Computed values

Task: estimate the HSE06@PBE result for NaLiS2 in P3m1 (+0.5% biaxial strain in the (0001) plane).
Answer: computed smallest direct gap 2.306 eV

Q: What does HSE03 give for cubic BaO3Ti in Pm-3m (uniaxial [110] strain of -3.6%, laterally clamped)?
A: The computed smallest direct gap is 2.892 eV.
Experiment gives unstrained BaO3Ti (Pm-3m) a band gap of 3.41 eV (thermal gap from high-temperature equilibrium conductivity (above 600 C), conductivity minimum vs PO2).

Q: What does HSE06@PBE give for the lutetium bismuth aluminum oxide LuBiAl2O6 in P4/mmm?
A: The computed smallest direct gap is 4.686 eV.

Q: What does hybrid DFT (HSE06) give for the magnesium cadmium fluoride Mg3CdF8 in C2/m (with the lattice vectors of Mg3ZnF8)?
A: The computed smallest direct gap is 7.777 eV.

Q: What does WC give for BiCaKO6Zr in F-43m (with the lattice vectors of KCaZrNbO6)?
A: The computed smallest direct gap is 2.311 eV.

Task: estimate the HSE06@PBE result for the lithium tantalum niobium oxide Li2TaNbO6 in R-3 (under 6 GPa pressure).
Answer: computed smallest direct gap 5.021 eV

Q: What does HSE03 give for the indium aluminum nitride In3Al2N5 in R3m?
A: The computed smallest direct gap is 1.210 eV.
As measured, Al0.40In0.60N (alloy, P63mc) has an optical gap of 2.3 eV (film, 298 K, apparent gap, high residual carrier concentration, optical transmittance).

Task: estimate the DFT (r2SCAN) result for the magnesium zinc oxide MgZn4O5 in Imm2 (under uniaxial strain of +1.2% in the [010] direction).
Answer: computed smallest direct gap 1.554 eV
As measured, Zn0.8Mg0.2O (alloy, Fm-3m) has a smallest direct gap of 4.73 eV (film, abstract says band gap).

Q: What does DFT-PBEsol give for the strontium cerium oxide SrCeO3 in P3m1?
A: The computed smallest direct gap is 1.952 eV.

Task: estimate the DFT (r2SCAN) result for Br3Cs2I3Sn in R3m (+2% biaxial strain parallel to (11-20), zero out-of-plane strain).
Answer: computed smallest direct gap 1.001 eV
Experimentally, unstrained Br3Cs2I3Sn (cubic, Fm-3m) has a band gap of 1.43 eV.

Task: estimate the DFT (LDA) result for a sheet of BiI6Sb (biaxial in-plane strain ε = +1.6%).
Answer: computed smallest direct gap 2.425 eV

Task: estimate the DFT (r2SCAN) result for the aluminum tantalum oxide AlTaO4 in I-4m2.
Answer: computed smallest direct gap 2.999 eV

Q: What does GFN1-xTB (tight binding) give for the tungsten molybdenum sulfide W3MoS8 in P-6m2 (sheared by +2.4% between the [0001] and [11-20] axes) (remark: doubtful: it relaxed to a cell whose proportions differ from the given one's by over 8%)?
A: The computed smallest direct gap is 1.079 eV.
As measured, Mo0.25W0.75S2 (alloy, P63/mmc) has a band gap of 2.27 eV (1 layer, 300 K, scanning tunnelling spectroscopy).

Task: estimate the DFT-PBE result for the barium zirconium tin oxide Ba2ZrSnO6 in P4/mmm.
Answer: computed smallest direct gap 3.230 eV
Experimentally, BaZr0.5Sn0.5O3 (alloy, Pm-3m) has a band gap of 4.2 eV (UV-vis diffuse reflectance at room temperature).

Q: What does HSE06@PBE give for the lanthanum lutetium oxide LaLuO3 in R-3c?
A: The computed smallest direct gap is 6.289 eV.
Measurements on LaLuO3 (perovskite, Pnma) find an optical gap of 5.6 eV.

Task: estimate the HSEsol result for Ge2SiSn in Cm.
Answer: computed smallest direct gap 0.693 eV

Task: estimate the HSEsol result for the strontium scandium niobium oxide Sr2ScNbO6 in Amm2.
Answer: computed smallest direct gap 2.946 eV

Q: What does DFT-PBEsol give for the indium aluminum nitride InAlN2 in Pmmn?
A: The computed smallest direct gap is 2.039 eV.
In experiments on Al0.5In0.5N (alloy, wurtzite, P63mc), the optical gap is 2.56 eV (film, sputtered on sapphire, degenerate n-type 10^20-10^21 cm-3, Burstein-Moss shifted).

Q: What does PBE+D3 give for Ge2N2O in Imm2 (uniaxial [010] strain of +3%, laterally clamped)?
A: The computed smallest direct gap is 2.747 eV.

Task: estimate the PBE+D3(BJ) result for the gallium indium nitride Ga3InN4 in P3m1.
Answer: computed smallest direct gap 0.647 eV
Experiment gives In0.25Ga0.75N (alloy, wurtzite, P63mc) a band gap of 2.71 eV (film, spectroscopic ellipsometry).

Task: estimate the DFT-PBEsol result for the barium calcium titanium oxide BaCaTi2O6 in P4/mmm (under 12 GPa pressure).
Answer: computed smallest direct gap 2.167 eV

Task: estimate the hybrid DFT (HSE06) result for Mg2S3SeZn2 in Pm.
Answer: computed smallest direct gap 3.103 eV

Task: estimate the DFT-PBEsol result for Sc2In3AlN6 in Pmm2 (at 4 GPa).
Answer: computed smallest direct gap 1.271 eV

Q: What does PBE0@PBE give for HfO8Si2Zr in I-4m2 (+3% biaxial strain parallel to (001), zero out-of-plane strain)?
A: The computed smallest direct gap is 7.862 eV.